{"compound": "wurtzite SiC", "lab value": "SiC (3C, F-43m): smallest direct gap = 6.0 eV (298 K)", "method": "GW (G0W0@PBE)", "computed smallest valence-to-conduction band gap at the same k-point [eV]": 4.989}
{"compound": "NiSi3P4", "space_group": "I-42m", "method": "DFT-r2SCAN", "computed smallest valence-to-conduction band gap at the same k-point [eV]": 0.634}
{"compound": "GaAlSb2", "space_group": "P-4m2", "method": "DFT (LDA)", "computed smallest valence-to-conduction band gap at the same k-point [eV]": 0.379}
{"compound": "cubic BAs", "space_group": "F-43m", "system": "+2% biaxial strain in the (001) plane", "lab value": "unstrained BAs (zinc blende, F-43m): smallest direct gap = 4.12 eV (300 K, spectroscopic ellipsometry)", "method": "HSE06+D3(BJ)", "computed smallest valence-to-conduction band gap at the same k-point [eV]": 3.767}
{"compound": "zinc-blende ZnS", "space_group": "F-43m", "lab value": "band gap = 3.54 eV (β, 300 K)", "method": "GW (G0W0@PBE)", "computed smallest valence-to-conduction band gap at the same k-point [eV]": 3.417}
{"compound": "cubic perovskite KTaO3", "system": "-3.6% biaxial strain in the (001) plane, other dimensions held", "lab value": "unstrained KTaO3 (Pm-3m): smallest direct gap = 4.15 eV (295 K, spectroscopic ellipsometry)", "method": "HSE06@PBE", "computed smallest valence-to-conduction band gap at the same k-point [eV]": 4.637}
{"compound": "ZrPtGe", "space_group": "F-43m", "system": "+2% biaxial strain in the (111) plane, other dimensions held", "method": "DFT-PBE", "computed smallest valence-to-conduction band gap at the same k-point [eV]": 1.387}
{"compound": "rock-salt NaBr", "space_group": "Fm-3m", "system": "+1% uniaxial strain along [001]", "lab value": "unstrained NaBr (Fm-3m): band gap = 7.7 eV (single crystal)", "method": "DFT-r2SCAN", "computed smallest valence-to-conduction band gap at the same k-point [eV]": 5.000}